First-principles data

- Ni3Sn (space group I4/mmm, no. 139), (110) in-plane biaxial strain of -1%: r²SCAN+rVV10 mean density of states in a window of roughly ±0.2 eV centred on EF 0.594 states/eV per atom, average vF 4.265 10⁵ m/s, strain energy Es 2.426 meV/atom, average in-plane normal stress (+ tensile, − compressive) -2.925 GPa
- TiZrPtS6 (space group P3m1, no. 156): r²SCAN+D3(BJ) electron effective mass 0.92 m₀
- MgFePt2 (space group P4/mmm, no. 123), (001) in-plane biaxial strain of +1%: EAM (force field) (remark: doubtful: it relaxed to a cell whose proportions differ from the given one's by over 8%) strain energy Es 1.395 meV/atom, average in-plane normal stress (+ tensile, − compressive) 1.446 GPa
- calcium disulphide (space group Immm, no. 71): TASK theoretical bandgap energy 0.88 eV
- RuCo2Ga3 (space group P4/mmm, no. 123): r2SCAN (remark: without LO-TO splitting) maximum zone-center phonon frequency (no LO-TO splitting) 268 cm^-1
- Y2ZnIn (space group P4/mmm, no. 123), -2.4% uniaxial deformation along [001]: HSE06 lowest optical-branch frequency at the BZ center (negative for an imaginary mode) 105.7 cm^-1
- Ag2HgSnSTe3 (space group Cm, no. 8): PBEsol lowest optical-branch frequency at the BZ center (negative for an imaginary mode) 23.24 cm^-1
- 2H-tungsten(IV) selenide: PET-OMAD-S+D3(BJ) (machine-learned potential) volume per atom 18.8 Å³/atom; vs lab value: volume 20.15 Å³/atom (diffraction)
- GaAlN2 (space group P3m1): HSE06 (remark: doubtful: it includes the strain energy of another functional's geometry) formation energy per atom -1.07 eV/atom
- K2SrOsO6 (space group Fm-3m, no. 225): PBEsol G_Hill 32.82 GPa, E_VRH 86.63 GPa, c11 182.9 GPa, c12 28.84 GPa, c44 16.96 GPa, Poisson's ratio νH in the Hill approximation 0.320
- EuOH (space group R-3m, no. 166), (0001) in-plane biaxial strain of -4.5%: LDA theoretical bandgap energy 0.00 eV
- Si3Ge2Sn (space group I-4m2), at 2 GPa: PBEsol volume per atom 22.4 Å³/atom
- SrMgGe (space group Pnma, no. 62): r2SCAN volume per atom 25.7 Å³/atom
- CsSrH2F (space group P4/mmm, no. 123), under 0.5 GPa: BEEF-vdW lowest optical-branch frequency at the BZ center (negative for an imaginary mode) 60.22 cm^-1
- Y2ZrScSn4 (space group Cm): MS-B86bl volume per atom 25.4 Å³/atom
- Ca2MgO3 (space group Immm, no. 71), under 1.5 GPa: CAM-B3LYP theoretical direct gap Eg,dir 9.213 eV
- KTaP2 (space group I-42d): vdW-DF2 volume per atom 32.2 Å³/atom
- aluminum oxide chloride (space group Pmmn, no. 59): HSE06+D3(BJ) highest Γ-point phonon frequency of the simulation cell 831.3 cm^-1
- PtSTe (space group F-43m, no. 216): vdW-DF-C09 (remark: doubtful: it includes the strain energy of another functional's geometry) formation energy per atom -0.38 eV/atom
- Na2NiZnO4 (space group P2/m, no. 10), +2.4% uniaxial deformation along [100]: HISS (remark: doubtful) theoretical bandgap energy 1.79 eV
- NbCoMo4 (space group Cmm2, no. 35): optB88-vdW mean density of states in a window of roughly ±0.2 eV centred on EF 0.791 states/eV per atom
- ordered Sr0.25Ca0.75S (space group P4/mmm, no. 123): r2SCAN formation energy per atom -2.44 eV/atom
- TaRu2Al (space group Fm-3m), on the lattice of TaCo2Al: BEEF-vdW lowest optical-branch frequency at the BZ center (negative for an imaginary mode) 216.8 cm^-1
- zinc(II) selenide (space group R3m, no. 160): PBEsol volume per atom 22.4 Å³/atom; vs lab value: ZnSe (F-43m): volume 22.55 Å³/atom (diffraction)
- SrMgO2 (space group P4/nmm, no. 129), with the lattice vectors of BaMgO2: AM05 static dielectric constant ε0 75.1
- LaCuPdIn (space group R3m): r2SCAN mean density of states in a window of roughly ±0.2 eV centred on EF 0.701 states/eV per atom, average vF 4.461 10⁵ m/s, direction-averaged Drude plasma frequency 4.820 eV, ωp (basal plane) 5.534 eV, free-carrier plasma energy in the c direction 2.905 eV, bulk resistivity × MFP, directional mean 12.04 10⁻¹⁶ Ω m²
- MgAgAsO4 (space group Cmcm, no. 63): r²SCAN+D3(BJ) electron effective mass 0.35 m₀
- Cd4HgSSe4 (space group R3m), +0.8% biaxial strain in the (0001) plane: Stillinger-Weber (force field) (remark: without LO-TO splitting) maximum zone-center phonon frequency (no LO-TO splitting) 354 cm^-1
- Al3As2Sb (space group Cmc2_1, no. 36), with the lattice vectors of Ga3As2Sb: LDA theoretical direct gap Eg,dir 1.155 eV
- CaIr2SiSn (space group I4mm, no. 107): PET-OMAD-S (machine-learned potential) G_Hill 59.31 GPa, E_VRH 151.8 GPa, c11 206.6 GPa, c12 89.18 GPa, c13 78.11 GPa, c33 148.1 GPa
- FePd2Cu (space group P4/mmm, no. 123), +1.5% strain along [001], no Poisson relaxation: PBEsol lowest optical-branch frequency at the BZ center (negative for an imaginary mode) 104.9 cm^-1
- Mn2CoGa (space group F-43m, no. 216), (001) in-plane biaxial strain of +3.6%: HSE06 lowest optical-branch frequency at the BZ center (negative for an imaginary mode) -396.2 cm^-1